Calculated properties

- YTaO4 (P-4m2), at 5 GPa: DFT-LDA volume 10.7 Å³/atom; vs lab value: YTaO4 (P2/c) at ambient pressure: volume 12.21 Å³/atom (diffraction)
- ZnCd3S4 (Amm2), Ima2 order: GGA-PBE density 4.492 g/cm³, mean distance to the nearest neighbour 2.464 Å, lattice constant a 4.097 Å, lattice constant b 8.221 Å, lattice constant c 11.65 Å
- NaAsS2 (R-3m), at 4.5 GPa: GGA-PBEsol bulk modulus 73 GPa
- cubic SnRuBa2O6 (No. 225): r²SCAN theoretical band gap 0.00 eV
- trigonal Sc3YIn4N8 (No. 156), -2% biaxial strain in the (11-20) plane: r²SCAN strain normal to the (11-20) plane 2.256 %
- trigonal AlInBN3 (No. 156): MACE-MPA-0 (machine-learned potential) lowest optical phonon at the zone centre (negative if imaginary) 21.81 cm⁻¹
- rhombohedral CoNiO2 (No. 166), on the lattice of PtCoO2: GGA-PBE net magnetic moment 0.12 μB/atom
- orthorhombic NbPb2ScO6 (No. 38), -1.5% biaxial strain in the (001) plane, other dimensions held: r²SCAN mean distance to the nearest neighbour 2.029 Å, shortest distance from O to its first shell of neighbours 1.859 Å, longest distance from O to its first shell of neighbours 2.402 Å
- NaLi7O4 (Cm), +1% biaxial strain in the (010) plane: revTPSS (remark: doubtful) hole mass (harmonic mean over directions) 2.250 m_e
- orthorhombic Nb2Ta (No. 69), -0.8% biaxial strain in the (001) plane: GGA-PBE theoretical band gap 0.00 eV
- trigonal GaInSSe (No. 156), +2.4% biaxial strain in the (0001) plane: PBE+D3(BJ) energy relative to the unstrained cell 8.269 meV/atom, mean in-plane stress, positive in tension 2.084 GPa
- cubic tetrairon mononitride (No. 221): rSCAN net magnetic moment 2.16 μB/atom; vs lab value: saturation moment per atom 1.78 μB (0 K, absolute saturation)
- elemental silicon: GGA-PBEsol theoretical smallest direct gap 2.505 eV; vs lab value: smallest direct gap 3.4 eV (300 K)
- monoclinic NbTaO5 (No. 11): GGA-PBE lattice constant a 3.957 Å, lattice constant b 3.854 Å, lattice constant c 13.06 Å, density 5.902 g/cm³, mean distance to the nearest neighbour 1.883 Å, β of the conventional cell 90.04 °
- RuSbAs (Pmn21), -2% biaxial strain in the (010) plane: GGA-PBE energy relative to the unstrained cell 15.15 meV/atom, mean in-plane stress, positive in tension -6.346 GPa
- beta-disodium disulfide (No. 194), -1.5% biaxial strain in the (11-20) plane: SCAN theoretical band gap 1.68 eV
- orthorhombic Zn3Cd2Se4Te (No. 44), +1.5% biaxial strain in the (001) plane: PET-OMAD-S+D3(BJ) (machine-learned potential) volume 25.1 Å³/atom
- orthorhombic PdK2As2 (No. 63): PET-OMat-S (machine-learned potential) lowest optical phonon at the zone centre (negative if imaginary) 46.26 cm⁻¹
- tetragonal BiLiRb2Cl6 (No. 123): PET-OMat-S (machine-learned potential) volume 32.4 Å³/atom
- tetragonal NbTa4C5 (No. 139), at 4 GPa: TPSS density of states within about 0.2 eV of the Fermi level 0.317 states/eV per atom
- monoclinic Zr2HfCN2 (No. 12), +1% biaxial strain in the (001) plane, other dimensions held: GGA-PBEsol density of states within about 0.4 eV of the Fermi level 0.278 states/eV per atom, energy relative to the unstrained cell 4.412 meV/atom, mean in-plane stress, positive in tension 6.017 GPa
- cubic CdAuLu6 (No. 200), at 6 GPa: GGA-PBEsol density of states within about 0.2 eV of the Fermi level 1.185 states/eV per atom
- monoclinic scandium orthoaluminate (No. 12), -2.25% biaxial strain in the (001) plane, other dimensions held: PET-OMAD-S (machine-learned potential) energy relative to the unstrained cell 15.10 meV/atom, mean in-plane stress, positive in tension -10.92 GPa
- monoclinic AlInN2 (No. 8), +3% uniaxial strain along [100], other dimensions held: RPBE (remark: doubtful) hole mass (harmonic mean over directions) 0.393 m_e
- VMoN2 (P-6m2): MACE-MPA-0 (machine-learned potential) formation energy -0.65 eV/atom
- orthorhombic CdPbCs2Br6 (No. 25), on the lattice of Cs2PbZnBr6: HSE06@PBE theoretical smallest direct gap 2.502 eV
- trigonal bismuth scandium oxide (No. 156): AM05 (remark: doubtful: it includes the strain energy of another functional's geometry) formation energy -2.24 eV/atom
- monoclinic lithium metaniobate (No. 12): GGA-PBEsol lattice constant a 5.026 Å, lattice constant b 9.630 Å, lattice constant c 5.050 Å, density 4.102 g/cm³, mean distance to the nearest neighbour 1.967 Å, β of the conventional cell 101.7 °; vs lab value: LiNbO3 (trigonal 3m, R3c): density 4.64 g/cm³ (single crystal)
- orthorhombic NbCu3Se2S2 (No. 35), +1% biaxial strain in the (001) plane, other dimensions held: HSE theoretical band gap 2.37 eV
- NbTe2, sheet, on the lattice of MoTe2: GGA-PBE work function 4.83 eV
- tetragonal MoHfSe4 (No. 115): GGA-PBE formation energy -0.48 eV/atom
- In2Ga3P5 (C2): GGA-PBE lowest optical phonon at the zone centre (negative if imaginary) 84.64 cm⁻¹